Calculated properties

Pr2SiO4(CN2) in P-1 was studied in r2SCANh (remark: without LO-TO splitting), where its highest phonon wavenumber at q = 0 (without LO–TO splitting) equals 2077 1/cm.
Within r2SCAN+U, LTO La2NiO4 (remark: without LO-TO splitting) is found to have a highest phonon wavenumber at q = 0 (without LO–TO splitting) of 691 1/cm.
Within r2SCAN+U, In3VO6 in Ia-3 (remark: without LO-TO splitting) is found to have a highest phonon wavenumber at q = 0 (without LO–TO splitting) of 631 1/cm.
Ag2SiO3 in P212121 was studied in r2SCAN meta-GGA (remark: without LO-TO splitting), where its highest phonon wavenumber at q = 0 (without LO–TO splitting) equals 998 1/cm.
Ba4SrO5 in R-3m was studied in r2SCANh (remark: without LO-TO splitting), where its highest phonon wavenumber at q = 0 (without LO–TO splitting) equals 421 1/cm.
Within r2SCANh, MgHgZn2S4 in I-42m (remark: without LO-TO splitting) is found to have a highest phonon wavenumber at q = 0 (without LO–TO splitting) of 376 1/cm.
AgAuF4 (silver tetrafluoroaurate) in I4/mcm was studied in PBE0 (remark: without LO-TO splitting), where its highest phonon wavenumber at q = 0 (without LO–TO splitting) equals 580 1/cm.
chalcopyrite cadmium silicon arsenide was studied in r2SCANh (remark: without LO-TO splitting), where its highest phonon wavenumber at q = 0 (without LO–TO splitting) equals 394 1/cm.
Within HSE06 hybrid DFT, ZrGe7O16 in Immm (remark: without LO-TO splitting) is found to have a highest phonon wavenumber at q = 0 (without LO–TO splitting) of 912 1/cm.
NaTiF4 in Pbcn was studied in r2SCAN+U (remark: without LO-TO splitting), where its highest phonon wavenumber at q = 0 (without LO–TO splitting) equals 676 1/cm.
paraelectric lithium tantalate was studied in B3LYP (remark: without LO-TO splitting), where its highest phonon wavenumber at q = 0 (without LO–TO splitting) equals 908 1/cm.
Cd2MnTe3 in P3m1 was studied in r2SCAN+rVV10 (remark: without LO-TO splitting), where its highest phonon wavenumber at q = 0 (without LO–TO splitting) equals 193 1/cm.
NaV3O7 in C2 was studied in r2SCAN+U (remark: without LO-TO splitting), where its highest phonon wavenumber at q = 0 (without LO–TO splitting) equals 890 1/cm.
Experimentally, Bi2WO6 (Pca21) has a highest zone-centre phonon of 816 cm⁻¹ (orthorhombic Aurivillius, powder, 300 K, Raman). orthorhombic bismuth tungstate in Pca2_1 was studied in r2SCANh (remark: without LO-TO splitting), where its highest phonon wavenumber at q = 0 (without LO–TO splitting) equals 1007 1/cm.
Within r2SCAN+U, Li4CoMn3(PO4)4 in Pm (remark: without LO-TO splitting) is found to have a highest phonon wavenumber at q = 0 (without LO–TO splitting) of 1131 1/cm.
Ba2PbCeO6 in R-3 was studied in HSE06 hybrid DFT (remark: without LO-TO splitting), where its highest phonon wavenumber at q = 0 (without LO–TO splitting) equals 689 1/cm.
InB3O6 in C2 was studied in r2SCANh (remark: without LO-TO splitting), where its highest phonon wavenumber at q = 0 (without LO–TO splitting) equals 1545 1/cm.
Within r2SCAN+U, SrCaMnTiO6 in Pma2 (remark: without LO-TO splitting) is found to have a highest phonon wavenumber at q = 0 (without LO–TO splitting) of 861 1/cm.
Li5NbO5 in C2/m was studied in r2SCANh (remark: without LO-TO splitting), where its highest phonon wavenumber at q = 0 (without LO–TO splitting) equals 751 1/cm.
Bi2Si3O9 in P6_3/m was studied in HSE06 hybrid DFT (remark: without LO-TO splitting), where its highest phonon wavenumber at q = 0 (without LO–TO splitting) equals 1083 1/cm.
Within r2SCAN+U, V6O11 in P-1 (remark: without LO-TO splitting) is found to have a highest phonon wavenumber at q = 0 (without LO–TO splitting) of 757 1/cm.
Gd2O2Te (gadolinium oxytelluride) in I4/mmm was studied in r2SCAN meta-GGA (remark: without LO-TO splitting), where its highest phonon wavenumber at q = 0 (without LO–TO splitting) equals 490 1/cm.
Ba2CuTeO6 in I4/mmm was studied in r2SCAN+U (remark: without LO-TO splitting), where its highest phonon wavenumber at q = 0 (without LO–TO splitting) equals 709 1/cm.
Within r2SCAN+U, CuV2O6 (copper metavanadate) in P-1 (remark: without LO-TO splitting) is found to have a highest phonon wavenumber at q = 0 (without LO–TO splitting) of 958 1/cm.
Within r2SCANh, La2Bi4O9 in C2 (remark: without LO-TO splitting) is found to have a highest phonon wavenumber at q = 0 (without LO–TO splitting) of 610 1/cm.
GeSeS in P2_1/c was studied in r2SCANh (remark: without LO-TO splitting), where its highest phonon wavenumber at q = 0 (without LO–TO splitting) equals 412 1/cm.
Within r2SCAN+U, Li4V7O12 in C2/m (remark: without LO-TO splitting) is found to have a highest phonon wavenumber at q = 0 (without LO–TO splitting) of 594 1/cm.
Within r2SCAN meta-GGA, Ca5VO6 in C2/m (remark: without LO-TO splitting) is found to have a highest phonon wavenumber at q = 0 (without LO–TO splitting) of 491 1/cm.
Within r2SCAN meta-GGA, Sr2Zn2As3 in C2/m (remark: without LO-TO splitting) is found to have a highest phonon wavenumber at q = 0 (without LO–TO splitting) of 241 1/cm.
Within r2SCAN meta-GGA, BaSb2O(BO3)2 in Pnma (remark: without LO-TO splitting) is found to have a highest phonon wavenumber at q = 0 (without LO–TO splitting) of 1446 1/cm.
Sr4CaO5 in C2/m was studied in r2SCAN0 (remark: without LO-TO splitting), where its highest phonon wavenumber at q = 0 (without LO–TO splitting) equals 448 1/cm.
When LiGaTe2 (I-42d) is measured, the highest zone-centre phonon is 340 cm⁻¹ (Raman and infrared spectra). Within HSE06+D3, chalcopyrite LiGaTe2 in I-42d (remark: without LO-TO splitting) is found to have a highest phonon wavenumber at q = 0 (without LO–TO splitting) of 364 1/cm.